Relaxed structures from a DFT study of interstitial As in Sb2Se3 (Pnma)

They can include metastable forms and reference structures, such as a clean host or a free molecule. Learned potentials proposed many of the starting structures, and made any amorphous part.

A periodic cell (AsSb24Se36, charge +1), relaxed in r2SCAN+rVV10:
61
Lattice="0 0 -11.609 0 -11.9659 0 -12.0115 0 0" pbc="T T T"
Sb -4.216 -8.955 -11.163
Sb -4.202 -1.031 -11.061
Se -10.491 -9.012 -10.996
Se -10.527 -5.03 -11.002
Sb -4.193 -5.019 -11.018
Se -10.511 -1.045 -11.045
Se -6.649 -8.99 -10.132
Se -6.608 -0.966 -9.98
Se -6.601 -5.048 -9.949
Sb -11.725 -3.035 -9.67
Sb -11.674 -10.985 -9.644
Sb -11.71 -7.023 -9.648
Se -3.434 -10.868 -9.299
Se -3.465 -7.068 -9.226
Se -3.459 -3.016 -9.193
Se -9.515 -10.993 -8.088
Se -9.546 -6.996 -8.094
Se -9.566 -2.994 -8.106
Sb -5.683 -10.842 -7.951
Sb -5.781 -3.086 -7.907
Sb -5.651 -6.997 -7.736
Se -0.708 -4.997 -7.354
Se -0.673 -8.983 -7.318
Se -0.671 -0.987 -7.301
Se -4.442 -0.968 -6.634
Se -4.566 -4.987 -6.393
Sb -10.297 -8.988 -6.308
Se -4.527 -8.973 -6.317
Sb -10.355 -4.998 -6.287
Sb -10.298 -1.023 -6.272
Sb -1.71 -10.948 -5.384
Sb -1.791 -6.987 -5.353
Se -7.712 -3.072 -5.372
Sb -1.767 -3.003 -5.42
Se -7.62 -10.825 -5.157
Se -7.706 -6.944 -5.193
Sb -5.276 -11.786 -4.401
Se -11.395 -6.981 -4.354
Se -11.397 -3.007 -4.374
Se -11.355 -10.972 -4.325
Sb -6.441 -4.986 -3.985
Sb -6.445 -8.832 -3.906
Se -2.513 -8.966 -3.556
Se -2.549 -4.979 -3.588
Se -2.491 -1.03 -3.599
As -6.549 -2.016 -3.5
Se -8.545 -8.968 -2.198
Se -8.528 -4.913 -2.192
Se -8.386 -1.154 -2.225
Sb -0.347 -8.936 -2.005
Sb -0.383 -4.966 -2.025
Sb -0.346 -0.965 -1.921
Se -5.334 -6.908 -1.46
Se -5.29 -11.024 -1.339
Se -5.254 -3.055 -1.104
Se -1.57 -10.923 -0.655
Se -1.563 -6.947 -0.655
Se -1.584 -2.96 -0.653
Sb -7.761 -6.959 -0.53
Sb -7.676 -10.941 -0.374
Sb -7.726 -3.066 -0.242

A periodic cell (AsSb24Se36, charge +3), relaxed in HSE06 with forces of up to 0.10 eV/Å left:
61
Lattice="0 0 -11.609 0 -11.9659 0 -12.0115 0 0" pbc="T T T"
Sb -4.487 -1.207 -11.294
Sb -4.249 -8.871 -11.228
Sb -4.229 -5.026 -11.067
Se -10.54 -9.022 -10.99
Se -10.466 -4.99 -10.997
Se -10.473 -0.996 -10.962
As -1.85 -11.923 -10.349
Se -6.581 -8.978 -10.146
Se -6.633 -5.005 -10.118
Se -6.678 -0.978 -10.041
Sb -11.628 -2.992 -9.661
Sb -11.637 -6.993 -9.638
Sb -11.395 -10.933 -9.45
Se -3.467 -6.965 -9.362
Se -3.507 -3.035 -9.387
Se -3.237 -10.491 -9.152
Se -9.478 -6.986 -8.078
Se -9.503 -3.009 -8.038
Se -9.355 -10.995 -7.903
Sb -5.616 -6.962 -7.778
Sb -5.631 -2.972 -7.785
Sb -5.778 -10.943 -7.369
Se -0.527 -9.043 -7.389
Se -0.603 -5.028 -7.258
Se -0.564 -0.992 -7.264
Se -4.434 -8.918 -6.373
Sb -10.194 -4.989 -6.384
Se -4.477 -4.969 -6.434
Se -4.407 -0.984 -6.445
Sb -10.231 -8.971 -6.228
Sb -10.269 -1.084 -6.102
Sb -1.676 -10.964 -5.43
Sb -1.72 -2.998 -5.406
Sb -1.747 -6.883 -5.33
Se -7.463 -10.997 -5.155
Se -7.516 -3.005 -5.186
Se -7.515 -7.016 -5.141
Se -11.344 -10.962 -4.334
Se -11.394 -7.019 -4.268
Se -11.378 -2.983 -4.326
Sb -6.394 -5.011 -3.875
Sb -6.338 -8.918 -3.691
Sb -6.373 -1.06 -3.742
Se -2.471 -0.996 -3.653
Se -2.465 -8.969 -3.581
Se -2.452 -4.952 -3.58
Se -8.5 -9.017 -2.212
Sb -0.261 -8.715 -2.206
Se -8.465 -4.957 -2.202
Se -8.514 -0.993 -2.216
Sb -0.34 -1.024 -2.124
Sb -0.313 -4.893 -1.936
Se -5.378 -6.971 -1.511
Se -5.361 -11.017 -1.448
Se -5.374 -2.989 -1.433
Se -1.729 -10.948 -0.894
Se -1.464 -6.888 -0.688
Se -1.525 -2.92 -0.658
Sb -7.721 -10.979 -0.379
Sb -7.7 -7.008 -0.381
Sb -7.803 -3.034 -0.418

A periodic cell (AsSb24Se36, charge +2, net moment 1 μB), relaxed in HSE06:
61
Lattice="0 0 -11.609 0 -11.9659 0 -12.0115 0 0" pbc="T T T"
Sb -4.325 -0.97 -11.266
Sb -4.288 -8.919 -11.179
Sb -4.283 -4.993 -11.231
Se -10.496 -9.02 -10.975
Se -10.483 -5.011 -10.989
Se -10.575 -1.028 -10.966
Se -6.657 -0.996 -10.158
Se -6.62 -8.998 -10.065
Se -6.62 -4.968 -10.133
Sb -11.626 -7.014 -9.702
Sb -11.656 -3.049 -9.555
Sb -11.695 -10.95 -9.516
Se -3.474 -3 -9.493
Se -3.497 -10.98 -9.425
Se -3.484 -6.954 -9.439
Se -9.506 -11 -8.061
Se -9.495 -3.01 -8.063
Se -9.539 -6.993 -8.046
Sb -5.657 -10.766 -7.938
Sb -5.582 -3.033 -7.937
Sb -5.608 -6.903 -7.814
Se -0.595 -8.986 -7.307
Se -0.57 -5.021 -7.289
Se -0.572 -1.028 -7.315
Se -4.163 -0.991 -6.738
Se -4.482 -8.895 -6.491
Se -4.436 -4.934 -6.475
Sb -10.169 -5.06 -6.255
Sb -10.263 -9.034 -6.224
Sb -10.238 -1.03 -6.236
Sb -1.48 -3.193 -5.552
Sb -1.713 -10.873 -5.386
Sb -1.706 -7.017 -5.312
Se -7.469 -11.022 -5.216
Se -7.532 -6.994 -5.222
Se -7.52 -3.006 -5.175
As -4.091 -1.983 -4.563
Se -11.371 -10.991 -4.352
Se -11.319 -7.002 -4.359
Se -11.274 -2.981 -4.31
Sb -6.404 -5.004 -3.856
Sb -6.418 -9.005 -3.849
Se -2.445 -8.943 -3.579
Se -2.422 -5.003 -3.637
Sb -6.603 -1.013 -3.627
Se -2.715 -0.503 -3.338
Se -8.564 -8.978 -2.267
Se -8.54 -5.004 -2.258
Se -8.766 -1.005 -2.099
Sb -0.3 -8.951 -1.975
Sb -0.311 -4.957 -2.018
Sb -0.214 -0.979 -1.672
Se -5.483 -10.991 -1.532
Se -5.407 -7.018 -1.483
Se -5.469 -2.978 -1.517
Se -1.492 -6.947 -0.681
Se -1.561 -2.99 -0.685
Se -1.517 -10.902 -0.611
Sb -7.807 -6.983 -0.555
Sb -7.807 -10.974 -0.409
Sb -7.79 -3.027 -0.373

A periodic cell (AsSb24Se36, charge +1), relaxed in HSE06:
61
Lattice="0 0 -11.609 0 -11.9659 0 -12.0115 0 0" pbc="T T T"
Sb -4.3 -8.953 -11.198
Sb -4.225 -4.987 -11.169
Sb -4.244 -1.004 -11.224
Se -10.301 -1.105 -11.144
Se -10.398 -8.782 -10.985
Se -10.318 -4.966 -10.975
Sb -0.687 -9.802 -10.232
Se -6.592 -1.012 -10.174
Se -6.634 -8.98 -10.124
Se -6.594 -4.975 -10.149
Sb -11.571 -3.002 -9.778
Sb -11.574 -6.833 -9.688
Se -3.5 -10.994 -9.419
Se -3.471 -6.973 -9.393
Se -3.428 -2.984 -9.416
As -11.474 -0.033 -9.309
Se -9.677 -11.147 -8.006
Se -9.527 -6.979 -7.973
Se -9.549 -2.925 -7.974
Sb -5.593 -6.94 -7.817
Sb -5.547 -2.963 -7.828
Sb -5.601 -10.933 -7.727
Se -0.722 -9.045 -7.152
Se -0.66 -4.913 -7.224
Se -0.765 -1.053 -6.907
Se -4.442 -4.953 -6.452
Se -4.44 -8.93 -6.448
Se -4.41 -0.962 -6.438
Sb -10.265 -4.969 -6.321
Sb -10.377 -8.949 -6.173
Sb -10.326 -1.073 -6.05
Sb -1.771 -6.959 -5.364
Sb -1.787 -11.005 -5.269
Se -7.511 -11.007 -5.236
Se -7.526 -7.017 -5.197
Se -7.494 -3.023 -5.193
Sb -1.797 -3.018 -5.223
Se -11.376 -7.009 -4.36
Se -11.426 -10.943 -4.203
Se -11.431 -3.057 -4.167
Sb -6.361 -1.036 -3.852
Sb -6.413 -8.999 -3.834
Sb -6.381 -5.028 -3.829
Se -2.531 -8.87 -3.524
Se -2.496 -5.081 -3.449
Se -2.517 -1.011 -3.418
Se -8.497 -5.002 -2.259
Se -8.478 -0.993 -2.266
Se -8.526 -8.989 -2.244
Sb -0.327 -8.831 -2.153
Sb -0.238 -1.11 -2.117
Sb -0.357 -5.018 -1.945
Se -5.31 -2.993 -1.555
Se -5.351 -10.962 -1.499
Se -5.344 -6.993 -1.527
Se -1.525 -10.922 -0.834
Se -1.43 -3.007 -0.613
Sb -7.7 -10.995 -0.455
Sb -7.699 -6.985 -0.49
Se -1.483 -6.983 -0.532
Sb -7.641 -2.998 -0.472

A periodic cell (AsSb24Se36, net moment 1 μB), relaxed in HSE06:
61
Lattice="0 0 -11.609 0 -11.9659 0 -12.0115 0 0" pbc="T T T"
Sb -4.241 -5.077 -11.175
Sb -4.235 -9.057 -11.09
Sb -4.234 -1.095 -11.146
Se -10.487 -8.919 -10.956
Se -10.532 -4.931 -10.959
Se -10.542 -0.968 -10.958
Se -6.614 -9.059 -10.061
Se -6.555 -5.047 -10.03
Se -6.556 -1.112 -10.016
Sb -11.791 -2.951 -9.685
Sb -11.675 -10.908 -9.639
Sb -11.671 -6.927 -9.622
Se -3.345 -3.077 -9.395
Se -3.467 -11.03 -9.326
Se -3.446 -7.076 -9.339
Se -9.698 -2.905 -8.073
Se -9.563 -10.887 -8.046
Se -9.556 -6.877 -8.017
Sb -5.489 -3.015 -7.907
Sb -5.552 -7.027 -7.759
Sb -5.559 -11.038 -7.716
Se -0.835 -4.902 -7.351
Se -0.862 -0.892 -7.367
Se -0.676 -8.882 -7.293
Se -4.439 -9.028 -6.374
Se -4.406 -5.07 -6.41
Se -4.415 -1.05 -6.396
Sb -10.34 -8.902 -6.255
Sb -10.414 -4.888 -6.309
Sb -10.511 -0.899 -6.323
As -7.549 -4.39 -5.978
Se -7.816 -2.096 -5.6
Sb -1.794 -10.806 -5.351
Sb -1.761 -6.812 -5.393
Sb -1.789 -2.845 -5.407
Se -7.466 -10.976 -5.033
Se -7.505 -7.307 -5.023
Se -11.437 -2.889 -4.365
Se -11.436 -10.857 -4.322
Se -11.408 -6.886 -4.33
Sb -6.431 -5.282 -3.776
Sb -6.24 -9.132 -3.677
Sb -6.373 -0.988 -3.696
Se -2.523 -8.859 -3.55
Se -2.509 -4.882 -3.587
Se -2.522 -0.88 -3.58
Se -8.518 -5.06 -2.182
Se -8.412 -9.086 -2.098
Se -8.497 -1.087 -2.13
Sb -0.395 -8.853 -2.022
Sb -0.381 -4.881 -2.042
Sb -0.391 -0.873 -2.026
Se -5.372 -11.092 -1.373
Se -5.336 -3.078 -1.4
Se -5.35 -7.067 -1.349
Se -1.529 -6.853 -0.654
Se -1.549 -2.876 -0.702
Se -1.524 -10.851 -0.645
Sb -7.703 -3.124 -0.381
Sb -7.725 -11.079 -0.32
Sb -7.704 -7.122 -0.315

A periodic cell (AsSb24Se36, charge -1), relaxed in HSE06:
61
Lattice="0 0 -11.609 0 -11.9659 0 -12.0115 0 0" pbc="T T T"
Sb -4.209 -8.793 -10.991
Sb -4.229 -4.883 -10.971
Sb -4.266 -0.918 -11.044
Se -10.559 -9.022 -10.926
Se -10.531 -5.036 -10.914
Se -10.568 -1.067 -10.933
Se -6.627 -4.955 -10.013
Se -6.55 -8.883 -9.871
Se -6.569 -1.015 -9.867
Sb -11.711 -11.02 -9.609
Sb -11.704 -7.009 -9.565
Sb -11.738 -3.074 -9.584
Se -3.406 -10.918 -9.216
Se -3.443 -6.822 -9.129
Se -3.437 -3.043 -9.138
Se -9.532 -7.049 -8.061
Se -9.574 -2.988 -8.069
Se -9.572 -11.006 -8.046
Sb -5.608 -10.931 -7.803
Sb -5.64 -6.922 -7.664
Sb -5.641 -2.969 -7.737
Se -0.651 -9.005 -7.258
Se -0.619 -4.994 -7.335
Se -0.667 -1.001 -7.25
Sb -10.286 -9.01 -6.267
Se -4.527 -8.936 -6.293
Sb -10.253 -5.017 -6.251
Sb -10.301 -1.058 -6.256
Se -4.537 -0.965 -6.325
Se -4.554 -4.943 -6.197
Sb -1.7 -10.98 -5.353
Sb -1.707 -3.051 -5.38
Sb -1.694 -6.945 -5.341
Se -7.63 -11.008 -5.182
Se -7.748 -6.902 -5.211
Se -7.806 -3.168 -5.211
Se -11.339 -3.055 -4.362
Se -11.369 -10.986 -4.3
Se -11.333 -6.971 -4.339
Sb -6.383 -8.994 -3.954
Sb -6.396 -1.063 -3.954
Sb -6.493 -5.008 -3.949
Se -2.402 -8.893 -3.58
Se -2.397 -1.103 -3.61
Se -2.464 -4.993 -3.547
Se -4.775 -11.035 -2.926
Se -8.483 -0.96 -2.151
Se -8.495 -9.014 -2.138
Se -8.518 -5.002 -2.067
Sb -0.318 -8.927 -1.968
Sb -0.354 -4.963 -1.961
Sb -0.327 -0.999 -1.961
Se -5.315 -6.998 -1.334
Se -5.332 -2.91 -1.341
Se -1.534 -10.952 -0.686
As -5.473 -10.847 -0.724
Se -1.528 -6.95 -0.626
Se -1.543 -2.977 -0.636
Sb -8.069 -10.998 -0.391
Sb -7.688 -7.004 -0.359
Sb -7.695 -3.034 -0.354

A periodic cell (AsSb24Se36, charge -2, net moment 1 μB), relaxed in HSE06:
61
Lattice="0 0 -11.609 0 -11.9659 0 -12.0115 0 0" pbc="T T T"
Sb -4.27 -8.965 -11.249
Sb -4.216 -5.016 -11.193
Sb -4.193 -0.99 -11.219
Se -10.357 -8.727 -11.1
Se -10.451 -5.078 -10.971
Se -6.571 -1.015 -10.193
Se -6.616 -8.973 -10.136
Se -6.568 -4.999 -10.108
Sb -11.668 -6.971 -9.77
Sb -11.799 -2.499 -9.617
Sb -11.84 -11.434 -9.48
Se -3.48 -10.962 -9.415
Se -3.449 -6.98 -9.379
Se -3.454 -2.979 -9.397
Se -9.677 -11.085 -7.982
Se -9.591 -6.941 -7.959
Se -9.656 -2.81 -7.966
Sb -5.587 -10.924 -7.827
Sb -5.575 -6.938 -7.841
Sb -5.574 -2.969 -7.824
Se -0.736 -8.927 -7.124
Se -0.725 -4.892 -7.136
Se -0.752 -0.954 -6.893
Se -4.438 -8.949 -6.472
Se -4.442 -4.943 -6.455
Se -4.415 -0.952 -6.497
Sb -10.348 -4.936 -6.257
Sb -10.37 -8.901 -6.219
Sb -10.312 -0.977 -6.084
Se -7.451 -11.012 -5.162
Sb -1.784 -10.806 -5.244
Se -7.481 -7.042 -5.165
Sb -1.732 -6.873 -5.225
Se -7.452 -3.022 -5.158
Sb -1.79 -3.006 -5.191
Se -11.339 -6.926 -4.268
Se -11.466 -10.871 -4.125
Se -11.447 -2.973 -4.127
Sb -6.21 -1.038 -3.901
Sb -6.322 -9.001 -3.799
Sb -6.345 -5.054 -3.79
Se -2.648 -0.933 -3.514
Se -2.511 -8.82 -3.414
Se -2.446 -4.985 -3.368
Se -8.493 -4.995 -2.259
Se -8.308 -1.005 -2.283
Se -8.471 -9.001 -2.238
Sb -0.463 -0.896 -2.112
Sb -0.325 -8.879 -1.873
Sb -0.252 -4.891 -1.732
Se -5.164 -10.952 -1.556
Se -5.111 -3.02 -1.606
Se -5.371 -6.972 -1.489
Se -1.563 -10.861 -0.602
Sb -7.602 -10.997 -0.496
Se -1.531 -6.898 -0.499
Sb -7.49 -3.016 -0.532
Se -1.547 -2.882 -0.549
Sb -7.826 -7 -0.432
As -10.422 -11.539 -0.066
Se -10.221 -2.002 0

A periodic cell (AsSb24Se36, charge -3), relaxed in HSE06:
61
Lattice="0 0 -11.609 0 -11.9659 0 -12.0115 0 0" pbc="T T T"
Sb -4.302 -8.989 -11.281
Sb -4.227 -0.949 -11.272
Se -10.398 -8.793 -11.089
Sb -4.187 -4.984 -11.15
Se -10.442 -5.142 -10.965
Se -6.578 -1.015 -10.177
Se -6.607 -8.938 -10.086
Se -6.559 -5.002 -10.092
Sb -11.675 -7.013 -9.758
Sb -11.811 -2.518 -9.653
Sb -11.796 -11.437 -9.6
Se -3.487 -10.956 -9.421
Se -3.418 -6.954 -9.363
Se -3.467 -2.966 -9.39
Se -9.667 -11.086 -8.023
Se -9.589 -6.968 -7.965
Se -9.65 -2.811 -7.978
Sb -5.55 -6.939 -7.859
Sb -5.581 -10.9 -7.825
Sb -5.579 -2.963 -7.816
Se -0.713 -4.898 -7.162
Se -0.734 -8.95 -7.125
Se -0.753 -0.936 -6.92
Se -4.427 -8.944 -6.459
Se -4.415 -0.944 -6.497
Se -4.452 -4.923 -6.432
Sb -10.36 -8.913 -6.259
Sb -10.364 -4.923 -6.233
Sb -10.311 -0.983 -6.128
Sb -1.715 -6.871 -5.252
Sb -1.797 -10.849 -5.202
Se -7.482 -7.034 -5.151
Sb -1.775 -2.959 -5.176
Se -7.445 -11.01 -5.141
Se -7.454 -3.003 -5.122
Se -11.328 -6.935 -4.287
Se -11.409 -2.971 -4.16
Se -11.477 -10.888 -4.079
Sb -6.175 -1.015 -3.883
Sb -6.341 -5.05 -3.796
Sb -6.339 -8.997 -3.749
Se -2.635 -0.945 -3.505
Se -2.513 -8.798 -3.433
Se -2.436 -4.972 -3.379
Se -8.277 -0.996 -2.259
Se -8.507 -8.997 -2.229
Se -8.487 -4.988 -2.245
Sb -0.392 -0.789 -2.019
Sb -0.346 -8.873 -1.844
Sb -0.275 -4.857 -1.725
Se -5.127 -10.931 -1.568
Se -5.08 -3.008 -1.606
Se -5.392 -6.979 -1.488
Se -1.672 -10.817 -0.629
Se -1.544 -6.877 -0.499
Sb -7.469 -3.013 -0.516
Se -1.579 -2.89 -0.514
Sb -7.682 -10.997 -0.445
Sb -7.838 -6.994 -0.426
As -10.403 -11.666 -0.182
Se -10.22 -2.15 -0.049

A periodic cell (AsSb24Se36, charge +3), relaxed in DD-RSH-CAM:
61
Lattice="0 0 -11.609 0 -11.9659 0 -12.0115 0 0" pbc="T T T"
Sb -4.482 -1.207 -11.29
Sb -4.247 -8.872 -11.224
Sb -4.226 -5.026 -11.071
Se -10.539 -9.027 -10.996
Se -10.466 -4.992 -11.007
Se -10.472 -0.994 -10.971
As -1.852 -11.925 -10.355
Se -6.588 -8.976 -10.141
Se -6.637 -5.004 -10.109
Se -6.684 -0.982 -10.037
Sb -11.639 -2.991 -9.667
Sb -11.649 -6.996 -9.644
Sb -11.39 -10.935 -9.439
Se -3.459 -6.965 -9.356
Se -3.502 -3.031 -9.383
Se -3.239 -10.491 -9.142
Se -9.473 -6.988 -8.087
Se -9.497 -3.005 -8.046
Se -9.34 -10.997 -7.897
Sb -5.624 -6.962 -7.776
Sb -5.642 -2.971 -7.78
Sb -5.78 -10.942 -7.377
Se -0.526 -9.042 -7.392
Se -0.608 -5.025 -7.268
Se -0.562 -0.991 -7.269
Se -4.432 -8.918 -6.366
Sb -10.193 -4.99 -6.384
Se -4.474 -4.968 -6.428
Se -4.407 -0.983 -6.437
Sb -10.222 -8.963 -6.222
Sb -10.257 -1.085 -6.103
Sb -1.683 -10.962 -5.429
Sb -1.724 -2.999 -5.405
Sb -1.75 -6.885 -5.331
Se -7.517 -7.021 -5.15
Se -7.517 -3.004 -5.192
Se -7.474 -10.999 -5.148
Se -11.342 -10.96 -4.327
Se -11.386 -7.011 -4.267
Se -11.372 -2.989 -4.321
Sb -6.387 -5.013 -3.881
Sb -6.331 -8.92 -3.691
Sb -6.363 -1.061 -3.739
Se -2.467 -8.966 -3.577
Se -2.458 -4.952 -3.573
Se -2.475 -0.997 -3.65
Se -8.506 -9.013 -2.216
Sb -0.254 -8.727 -2.196
Se -8.477 -4.959 -2.213
Se -8.52 -0.994 -2.219
Sb -0.328 -1.018 -2.129
Sb -0.303 -4.895 -1.931
Se -5.358 -11.018 -1.453
Se -5.372 -6.968 -1.518
Se -5.373 -2.995 -1.439
Se -1.737 -10.941 -0.908
Se -1.468 -6.891 -0.679
Se -1.522 -2.916 -0.651
Sb -7.729 -10.978 -0.379
Sb -7.707 -7.003 -0.384
Sb -7.81 -3.035 -0.415

A periodic cell (AsSb24Se36, charge +2, net moment 1 μB), relaxed in DD-RSH-CAM:
61
Lattice="0 0 -11.609 0 -11.9659 0 -12.0115 0 0" pbc="T T T"
Sb -4.317 -0.972 -11.266
Sb -4.283 -8.92 -11.182
Sb -4.278 -4.995 -11.232
Se -10.495 -9.024 -10.983
Se -10.481 -5.012 -10.993
Se -10.564 -1.028 -10.96
Se -6.659 -0.995 -10.151
Se -6.626 -8.991 -10.064
Se -6.625 -4.973 -10.126
Sb -11.639 -7.016 -9.708
Sb -11.668 -3.048 -9.554
Sb -11.706 -10.952 -9.516
Se -3.47 -3.001 -9.488
Se -3.492 -10.978 -9.422
Se -3.477 -6.956 -9.433
Se -9.504 -10.996 -8.067
Se -9.535 -6.996 -8.055
Se -9.493 -3.012 -8.069
Sb -5.663 -10.774 -7.931
Sb -5.593 -3.027 -7.938
Sb -5.616 -6.904 -7.808
Se -0.601 -8.985 -7.311
Se -0.575 -5.024 -7.293
Se -0.578 -1.028 -7.319
Se -4.157 -0.984 -6.745
Se -4.48 -8.897 -6.481
Se -4.439 -4.93 -6.466
Sb -10.163 -5.06 -6.254
Sb -10.256 -9.031 -6.225
Sb -10.231 -1.028 -6.238
Sb -1.486 -3.189 -5.545
Sb -1.717 -10.871 -5.384
Sb -1.711 -7.016 -5.315
Se -7.465 -11.029 -5.224
Se -7.532 -6.995 -5.232
Se -7.521 -3.004 -5.185
As -4.09 -1.982 -4.562
Se -11.317 -7.001 -4.353
Se -11.366 -10.993 -4.346
Se -11.267 -2.984 -4.305
Sb -6.407 -9.007 -3.854
Sb -6.396 -5.004 -3.861
Se -2.451 -8.942 -3.571
Se -2.424 -4.999 -3.63
Sb -6.604 -1.018 -3.62
Se -2.715 -0.5 -3.325
Se -8.571 -8.98 -2.277
Se -8.548 -5 -2.267
Se -8.777 -1.006 -2.102
Sb -0.287 -8.951 -1.973
Sb -0.297 -4.956 -2.012
Sb -0.203 -0.978 -1.672
Se -5.482 -10.994 -1.543
Se -5.404 -7.016 -1.495
Se -5.47 -2.979 -1.525
Se -1.493 -6.947 -0.674
Se -1.557 -2.989 -0.677
Se -1.518 -10.902 -0.605
Sb -7.811 -6.984 -0.554
Sb -7.813 -10.969 -0.407
Sb -7.801 -3.03 -0.372

A periodic cell (AsSb24Se36, charge +1), relaxed in DD-RSH-CAM:
61
Lattice="0 0 -11.609 0 -11.9659 0 -12.0115 0 0" pbc="T T T"
Sb -4.298 -8.951 -11.198
Sb -4.22 -4.988 -11.17
Se -10.296 -1.105 -11.157
Sb -4.237 -1.004 -11.225
Se -10.401 -8.792 -10.997
Se -10.323 -4.97 -10.984
Sb -0.701 -9.806 -10.219
Se -6.593 -1.012 -10.168
Se -6.64 -8.979 -10.117
Se -6.598 -4.973 -10.143
Sb -11.585 -3.002 -9.782
Sb -11.586 -6.84 -9.694
Se -3.493 -10.993 -9.413
Se -3.467 -6.973 -9.386
Se -3.421 -2.984 -9.411
As -11.466 -0.044 -9.304
Se -9.668 -11.145 -8.005
Se -9.52 -6.988 -7.983
Se -9.543 -2.923 -7.98
Sb -5.603 -6.938 -7.813
Sb -5.556 -2.961 -7.825
Sb -5.613 -10.93 -7.719
Se -0.663 -4.913 -7.234
Se -0.724 -9.045 -7.148
Se -0.762 -1.048 -6.914
Se -4.44 -8.927 -6.438
Se -4.442 -4.951 -6.443
Se -4.409 -0.959 -6.43
Sb -10.26 -4.973 -6.324
Sb -10.368 -8.949 -6.173
Sb -10.318 -1.076 -6.046
Sb -1.775 -6.957 -5.365
Sb -1.795 -11.003 -5.267
Se -7.513 -11.008 -5.245
Se -7.527 -7.017 -5.204
Se -7.493 -3.023 -5.203
Sb -1.801 -3.019 -5.224
Se -11.371 -7.003 -4.355
Se -11.422 -10.945 -4.197
Se -11.424 -3.06 -4.167
Sb -6.35 -1.038 -3.853
Sb -6.405 -8.998 -3.836
Sb -6.372 -5.027 -3.831
Se -2.532 -8.868 -3.519
Se -2.499 -5.075 -3.442
Se -2.522 -1.013 -3.414
Se -8.504 -5 -2.266
Se -8.484 -0.992 -2.275
Se -8.534 -8.989 -2.249
Sb -0.315 -8.834 -2.153
Sb -0.229 -1.105 -2.115
Sb -0.346 -5.015 -1.941
Se -5.305 -2.992 -1.562
Se -5.348 -10.961 -1.504
Se -5.344 -6.993 -1.535
Se -1.535 -10.924 -0.837
Se -1.433 -3.003 -0.606
Sb -7.706 -10.995 -0.455
Sb -7.707 -6.984 -0.489
Se -1.485 -6.983 -0.525
Sb -7.647 -2.996 -0.474

A periodic cell (AsSb24Se36, net moment 1 μB), relaxed in DD-RSH-CAM:
61
Lattice="0 0 -11.609 0 -11.9659 0 -12.0115 0 0" pbc="T T T"
Sb -4.227 -5.078 -11.174
Sb -4.23 -9.06 -11.093
Sb -4.224 -1.102 -11.145
Se -10.487 -8.921 -10.962
Se -10.535 -4.929 -10.96
Se -10.542 -0.967 -10.965
Se -6.611 -9.066 -10.046
Se -6.552 -5.053 -10.025
Se -6.553 -1.107 -10.008
Sb -11.807 -2.948 -9.683
Sb -11.688 -10.908 -9.642
Sb -11.685 -6.929 -9.622
Se -3.336 -3.083 -9.381
Se -3.469 -11.038 -9.317
Se -3.442 -7.076 -9.328
Se -9.558 -10.883 -8.05
Se -9.688 -2.905 -8.088
Se -9.545 -6.868 -8.024
Sb -5.5 -3.023 -7.906
Sb -5.564 -7.033 -7.757
Sb -5.568 -11.044 -7.704
Se -0.853 -4.903 -7.37
Se -0.877 -0.884 -7.375
Se -0.679 -8.881 -7.299
Se -4.435 -9.03 -6.369
Se -4.406 -5.081 -6.402
Se -4.407 -1.06 -6.39
Sb -10.333 -8.895 -6.259
Sb -10.42 -4.883 -6.316
Sb -10.511 -0.901 -6.33
As -7.552 -4.391 -5.995
Se -7.822 -2.089 -5.613
Sb -1.799 -10.802 -5.352
Sb -1.762 -6.812 -5.394
Sb -1.788 -2.849 -5.408
Se -7.472 -10.977 -5.044
Se -7.508 -7.302 -5.03
Se -11.428 -2.885 -4.352
Se -11.429 -10.856 -4.316
Se -11.4 -6.882 -4.316
Sb -6.423 -5.275 -3.783
Sb -6.23 -9.134 -3.693
Sb -6.362 -0.993 -3.704
Se -2.508 -4.881 -3.583
Se -2.515 -0.881 -3.58
Se -2.524 -8.852 -3.546
Se -8.512 -5.062 -2.18
Se -8.415 -9.087 -2.109
Se -8.495 -1.086 -2.135
Sb -0.382 -8.851 -2.017
Sb -0.368 -4.877 -2.038
Sb -0.379 -0.87 -2.017
Se -5.376 -11.094 -1.378
Se -5.355 -7.066 -1.356
Se -5.348 -3.081 -1.408
Se -1.545 -2.873 -0.691
Se -1.523 -10.846 -0.631
Se -1.528 -6.848 -0.645
Sb -7.717 -3.119 -0.369
Sb -7.737 -11.075 -0.316
Sb -7.715 -7.127 -0.312
